{"compound": "La2Cu6Zn11", "space_group": "No. 166", "method": "r2SCAN meta-GGA", "formation energy from the elements [eV/atom]": -0.23}
{"compound": "Tl3POS3", "space_group": "No. 2", "method": "r2SCAN meta-GGA", "formation energy from the elements [eV/atom]": -0.78}
{"compound": "LiAgAl2S4", "space_group": "No. 7", "method": "HSE06 hybrid DFT", "calculated minimum direct energy gap [eV]": 4.26}
{"compound": "cubic Laves phase YIr2", "method": "DFT (PBE)", "formation energy from the elements [eV/atom]": -0.80, "lab value": "formation enthalpy = -178.2 kJ/mol (powder, direct synthesis calorimetry at 1473 K)"}
{"compound": "P2NBrCl6", "space_group": "No. 15", "method": "r²SCAN+D4", "formation energy from the elements [eV/atom]": -0.72}
{"compound": "Cs2SbCl6", "space_group": "No. 123", "method": "HSE06 hybrid DFT", "calculated band gap Eg [eV]": 0.00}
{"compound": "KCu3Se2", "space_group": "No. 164", "method": "r2SCAN meta-GGA", "formation energy from the elements [eV/atom]": -0.50}
{"compound": "NaSrCuC4", "space_group": "R3m", "method": "DD-r²SCANH with spin-orbit coupling", "lowest direct band-to-band transition energy minus band gap in DD-r2SCANH [eV]": 0.10}
{"compound": "LiAlSn2P4", "space_group": "No. 82", "method": "r²SCANh", "formation energy from the elements [eV/atom]": -0.37}
{"compound": "TmCuS2", "space_group": "No. 62", "method": "r²SCANh", "remark": "4f levels left out", "calculated band gap Eg [eV]": 2.64}
{"compound": "thiospinel ZnCo2S4", "method": "r2SCAN meta-GGA", "formation energy from the elements [eV/atom]": -0.65}
{"compound": "KCu3PdO6", "space_group": "R-3m", "method": "r2SCAN meta-GGA", "formation energy from the elements [eV/atom]": -0.82}
{"compound": "Ac2Ir2In", "space_group": "No. 127", "method": "r2SCAN meta-GGA", "volume per atom [Å^3/atom]": 26.0}
{"compound": "Na2BaSnTe4", "space_group": "No. 121", "method": "HSEsol", "calculated minimum direct energy gap [eV]": 1.14, "ρ [g cm⁻³]": 5.16, "energy relative to the most stable decomposition products [meV/atom]": -13}
{"compound": "CuF3", "space_group": "No. 167", "method": "HSE06 hybrid DFT", "calculated minimum direct energy gap [eV]": 3.81, "ρ [g cm⁻³]": 4.38}
{"compound": "Cs2Na2TiTe4", "space_group": "No. 132", "method": "r2SCAN meta-GGA", "formation energy from the elements [eV/atom]": -1.15}
{"compound": "fayalite (Fe2SiO4)", "method": "r2SCAN meta-GGA", "magnetization M [μB/atom]": 0.00}
{"compound": "KInSn2S6", "space_group": "No. 12", "method": "r²SCAN+rVV10", "formation energy from the elements [eV/atom]": -0.80}
{"compound": "LiBa4AsSe3", "space_group": "P3m1", "method": "r2SCAN meta-GGA", "mass fraction released as Se in the first step [%]": 27.3}
{"compound": "Sr2MgP2", "space_group": "No. 14", "system": "gap: HSE06, wavelength: 589, thickness: 500", "method": "an independent-particle absorption spectrum (r²SCAN+rVV10, shifted to HSE06's gap)", "calculated blueshift of the optical absorption onset from the electronic band gap [eV]": 0.09, "difference in optical absorption threshold between polarizations [eV]": 0.38, "abs. coeff. (589 nm) [per μm]": 0.00, "theoretical maximum solar cell efficiency for a film 500 nm thick [%]": 11.8, "refractive index at 589 nm": 2.98, "birefringence at a wavelength of 589 nm": 0.139}
{"compound": "Tl3CoCl5", "space_group": "No. 140", "method": "r²SCAN+U+rVV10", "calculated minimum direct energy gap [eV]": 2.82}
{"compound": "Pb2GaCl7", "space_group": "No. 11", "method": "r²SCAN+rVV10", "ρ [g cm⁻³]": 4.26, "energy relative to the most stable decomposition products [meV/atom]": 13, "cohesion energy [eV/atom]": 3.27}
{"compound": "Fe4Co2BP2", "space_group": "Amm2", "method": "r2SCAN meta-GGA", "ρ [g cm⁻³]": 7.43, "energy relative to the most stable decomposition products [meV/atom]": 67, "cohesion energy [eV/atom]": 4.87, "total density of states (TDOS) at EF [per eV per atom]": 0.40}
{"compound": "Cs4IrSbCl12", "space_group": "P4/mmm", "method": "r²SCAN+rVV10", "ρ [g cm⁻³]": 4.01, "energy relative to the most stable decomposition products [meV/atom]": -12, "cohesion energy [eV/atom]": 3.26, "total density of states (TDOS) at EF [per eV per atom]": 0.37}